{"compound": "WSSe", "space_group": "R3m", "system": "sheet, number of layers: 1", "method": "rVV10", "remark": "doubtful: it includes the strain energy of another functional's geometry", "formation enthalpy [eV atom⁻¹]": -0.56}
{"compound": "NiSi2", "space_group": "Fm-3m", "method": "DFT (PBEsol)", "formation enthalpy [eV atom⁻¹]": -0.45, "expt.": "formation enthalpy -87.7 kJ/mol (thermochemical value of Oelsen and Samson-Himmelstjerna)"}
{"compound": "Ti2Ta2NbVC6", "space_group": "Amm2", "method": "DFT (r2SCAN)", "formation enthalpy [eV atom⁻¹]": -0.81}
{"compound": "TiCoSi4", "space_group": "Amm2", "method": "DFT (LDA)", "remark": "doubtful: it includes the strain energy of another functional's geometry", "formation enthalpy [eV atom⁻¹]": -0.37}